formula; symmetry; system; theory; remark; result; observed
Ga4AlAs5; R3m; neutral Ga vacancy (site 1 of 4), 40-atom cell, from the pure elements; r2SCAN+D3(BJ); doubtful: it includes the strain energy of another functional's geometry; formation energy E_f 3.91 eV; -
magnesium alanate (MgAl2H8); P-3m1; two-dimensional (2D) nanosheet, 2L; LDA; -; cleavage energy 0.47 J/m2; -
(010) In2AlP2As surface; Cm; 6.2 Å thick film; r²SCAN; -; surface energy γ 0.80 J/m2; -
NaBi; P4/mmm; Ge atom occupying a Bi lattice site (GeBi), substitution level 1/16; PBEsol; doubtful; substitutional energy 0.74 eV; -
Ta; Im-3m; (110) surface, 7.0 Å film; PBEsol; -; "⟨dNN⟩ 2.786 Å; film thickness (nucleus to nucleus) 4.501 Å; shortest interatomic contact 2.786 Å"; -
CaPbF4; P21/m; -; PBEsol+D3; -; calculated energy gap 4.78 eV; -
ZnGeFe4O8; F-43m; -; CHGNet 0.3.0 (machine-learned potential); -; volume per atom 11.1 Å^3/atom; -
monoclinic germanium arsenide; -; -; rev-vdW-DF2; doubtful: the gap is so narrow that the bands may be crossed or inverted; calculated energy gap 0.07 eV; band gap = 0.8 eV (monoclinic layered, single crystal, 77 K, scanning tunnelling spectroscopy)
Ge5Si7; P1; neutral Ge vacancy (site 4 of 5), 24-atom cell, Ge-rich; PBEsol; doubtful; formation energy E_f 2.45 eV; -
(11-20) CuPt-ordered In2PAs surface; R3m; 10.6 Å thick film; PBEsol; -; IP 5.01 eV; -
ScBiSSeTe; -; two-dimensional (2D) nanosheet; PBE; doubtful; E_vac − E_CBM 4.89 eV; -
(111) γ′-TiCo3 surface; -; 6.1 Å thick film; r²SCAN; doubtful; calculated energy gap 0.00 eV; -
Pd3P2S8; P-3m1; Si substituting for P, 1 in 4; PBE+D3(BJ); doubtful: the moment doesn't fit the electron count, so bands are partly filled on this k-mesh; "net spin magnetic moment per cell 0.556 Bohr magnetons; largest atomic spin magnetic moment 0.091 Bohr magnetons"; -
In2Ga2AlSb5; Cm; Hg substituting for In (site 2 of 2), 1 in 6; r2SCAN+D3(BJ); doubtful: it includes the strain energy of another functional's geometry; substitutional energy 0.92 eV; -
(11-20) GaAlNP surface; R3m; 3.5 Å thick film; PBE+D3(BJ); -; IP 5.73 eV; -
WNbS2Se2; P-6m2; neutral Nb on the W site (NbW), supercell of 24 atoms; GFN1-xTB (tight binding); -; DOS near EF (about ±0.4 eV) 0.747 states/eV per atom; -
(11-20) CdZnTe2 surface; R3m; 9.0 Å thick film; PBE; -; surface energy γ 0.19 J/m2; -
BeTe; F-43m; Bi substituting for Te, 1 in 16; PBE; doubtful: it includes the strain energy of another functional's geometry; substitutional energy 2.29 eV; -
Y2Al3In3N8; R-3m; -; HSE06; -; calculated energy gap 2.33 eV; -
(11-20) Au2In3Sn surface; R3m; 4.6 Å thick film; PBE; -; work function 4.12 eV; -
Mo2SeTe3; P3m1; neutral Se vacancy, 24-atom cell, from the pure elements; vdW-DF; doubtful: it includes the strain energy of another functional's geometry; formation energy E_f 2.89 eV; -
PbSi5Ge6; P3m1; Ga atom occupying a Si lattice site (GaSi) (site 3 of 5), doped with 20% gallium; PBE; -; DOS near EF (about ±0.4 eV) 0.163 states/eV per atom; -
LiPt7; Fm-3m; Cu substituting for Pt (next to 2 Li and 10 Pt), 1 in 28; PBEsol; -; "cell length a 7.732 Å; mean dopant–neighbour distance over the 12 closest atoms 2.712 Å; relative change in volume per atom -0.576 %"; -
InGa3P2As2; Cm; (010) surface, 8.0 Å film; revPBE+D3(BJ); -; E_vac − E_CBM 3.77 eV; -